First-principles data

According to r²SCAN+rVV10, CoPt2Cu4 [Immm] has a D(E) averaged from about 0.2 eV below to about 0.2 eV above E_F of 0.405 states/eV per atom, a spin polarization near the Fermi level of -14.67 % and a largest atomic spin magnetic moment of 2.097 μ_B. According to SCAN0, ordered Mg0.5Cd0.5Se0.25Te0.75 [R3m] has a computed maximum bandgap in the neighbourhood of the Fermi energy of 2.405 eV and a computed energy gap between occupied and unoccupied states of 2.405 eV. According to r²SCAN, the (11-20) surface of Fe [P6/mmm] (5.7 Å film) has a D(E) averaged from about 0.2 eV below to about 0.2 eV above E_F of 0.977 states/eV per atom, a spin polarization near the Fermi level of -71.62 % and a largest atomic spin magnetic moment of 2.987 μ_B. According to r²SCAN, YbNi2P2 [I4/mmm] has a cell parameter a of 3.834 Å, a unit-cell parameter c of 9.327 Å, a calculated density of 8.535 g/cm3, a mean nearest-neighbour distance of 2.393 Å and a minimum distance between any two atoms of 2.256 Å. In experiments on it, a = 3.833, c = 9.325 Å. At the HSE12 level, BaCu2Al [R-3m] shows a computed band gap of 0.00 eV. At the PBEsol level, calcium zirconium trioxide [R-3] shows a lowest q = 0 optical phonon frequency ν_opt (minus sign if imaginary) of 159.4 1/cm. At the PBEsol level, ZrPd2Au [I4/mmm] shows a θ_D from elastic constants of 322.4 K. According to MS-B86bl, CaNiSi3 [I4mm] has a D(E) averaged from about 0.4 eV below to about 0.4 eV above E_F of 0.276 states/eV per atom. According to HSE12, Na4Li4HfSnO8 [P-1] (remark: doubtful: it includes the strain energy of another functional's geometry) has a ΔE_mix vs. C2/m Na2Li2HfO4 and C2/m Na2Li2SnO4 of 7.118 meV atom⁻¹. According to SCAN+rVV10, ordered Cd0.6Zn0.4Se0.4Te0.6 [Imm2] (remark: doubtful: it includes the strain energy of another functional's geometry) has an enthalpy of formation of -0.51 eV atom⁻¹. At the PBEsol+DMFT level, the (010) surface of TiMnSb [Pnma] (5.7 Å film) shows a largest local d moment surviving at long times in the paramagnet of 3.622 μ_B and a largest instantaneous d-shell moment m_inst of 3.740 μ_B. At the HSE06 level, the (001) surface of YRuO3 [Pnma] (10.2 Å thin film) (remark: doubtful) shows a computed band gap of 0.61 eV. In the lab, bulk YRuO3 (Pnma) shows a band gap of 0.07 eV (temperature dependence of resistivity). At the r²SCAN level, a neutral As vacancy (V_As) in AgIn3As2Se2 [P-4m2] (pure-element reservoirs, 32-atom supercell) shows a defect formation enthalpy ΔH_f of 2.88 eV. According to HISS, the (001) surface of Sn3Se4 [C2/m] (12.4 Å thin film) (remark: doubtful: it includes the strain energy of another functional's geometry) has an E_surf of 0.21 J m⁻². At the PBEsol level, MnFeCoPd [P4mm] shows a cell parameter a of 2.723 Å, a unit-cell parameter c of 6.505 Å, a calculated density of 9.507 g/cm3, a mean nearest-neighbour distance of 2.453 Å and a minimum distance between any two atoms of 2.352 Å. According to PBEsol, the (010) surface of FeCo2B [Pnma] (6.5 Å film) has an electron work function of 4.31 eV. At the MACE-MPA-0 (machine-learned potential) level, a vanadium atom occupying a Fe lattice site in L12 Fe3Pt [Pm-3m] (1/24 substitution) shows a substitutional energy of -0.83 eV. According to PBEsol, a neutral Ca vacancy (V_Ca) in Ca3AuAl3Ge2 [P31m] (calculated in a cell of 27 atoms) has a D(E) averaged from about 0.4 eV below to about 0.4 eV above E_F of 0.300 states/eV per atom. At the PET-OMat-S (machine-learned potential) level, CrFe2Rh3 [Cmmm] shows an enthalpy of formation of -0.05 eV atom⁻¹. According to SCAN0, Ba2FeNbO6 [Fm-3m] (remark: not the ground state) has a largest atomic spin magnetic moment of 4.305 μ_B. At the TM level, an As atom occupying a Sn lattice site (As_Sn) in černýite (copper cadmium tin sulphide) (1/4 substitution) shows a computed energy gap between occupied and unoccupied states of 0.000 eV. According to vdW-DF-C09, SrPd2InSn [P4/nmm] (remark: doubtful: it includes the strain energy of another functional's geometry) has an enthalpy of formation of -0.69 eV atom⁻¹. According to rVV10, TiCr2S6 [C2/m] has a volume of 18.2 A^3/atom. According to SevenNet-l3i5+D3(BJ) (machine-learned potential), ordered In0.75Al0.25Sb [Fmm2] has a volume of 33.4 A^3/atom. At the HSE12 level, the (110) surface of FeRhPd [P4/nmm] (7.6 Å thin film) (remark: doubtful) shows an electron work function of 4.57 eV. At the r²SCAN level, the (110) surface of MnFe2Ni2 [P4/mmm] (3.5 Å thin film) shows an electron work function of 4.35 eV. At the HSE06 level, CdCoC2O6 [R-3] shows a cell parameter a of 4.798 Å and a unit-cell parameter c of 15.74 Å. At the HSE06 level, the (110) surface of NaO2Cl [C2/c] (12.9 Å thin film) shows a computed band gap of 4.37 eV. According to HSE06, Li2CdSiTe2Se2 [C2] has a θ_D from elastic constants of 205.6 K. According to r²SCAN, a neutral Al-on-Be antisite in BeInAlSe4 [I-4] (56-atom cell, from the pure elements) (remark: doubtful) has a defect formation enthalpy ΔH_f of 0.67 eV. According to PBEsol, Y3ScAg2 [P4/mmm] has an enthalpy of formation of -0.20 eV atom⁻¹. At the PBEsol level, the (10-10) surface of Hf2Co3Ge [P63/mmc] (8.6 Å thin film) shows an E_surf of 2.71 J m⁻².